Simulation summary

| compound | space group | case | experiment | functional | volume [Å³/atom] |
|---|---|---|---|---|---|
| Co₃Au₅ | P4mm, no. 99 | - | - | EAM (force field) | 14.7 |
| chalcopyrite copper indium diselenide | - | +1% biaxial strain in the (001) plane | unstrained CuInSe2 (I-42d): volume 24.26 Å³/atom (diffraction) | SevenNet-l3i5 (machine-learned potential) | 25.6 |
| TaAl | P4/mmm, no. 123 | - | - | DFT-r2SCAN | 16.6 |
| TaCuAl₁₀ | R3̄, no. 148 | - | - | DFT-PBEsol | 15.7 |
| CaZn₂Sb₂ | P3̄m1, no. 164 | - | volume 25.50 Å³/atom (diffraction) | DFT-r2SCAN | 25.6 |
| SrCaHfRuO₆ | F4̄3m, no. 216 | - | - | PET-OMat-S (machine-learned potential) | 13.0 |
| MnCoF₄ | Cmmm, no. 65 | -1.6% uniaxial strain along [100] | - | MACE-MPA-0 (machine-learned potential) | 13.2 |
| TiFeH₂ | Cmmm, no. 65 | - | TiFeH2 (P2/m): volume 7.78 Å³/atom (diffraction) | DFT-PBE | 7.5 |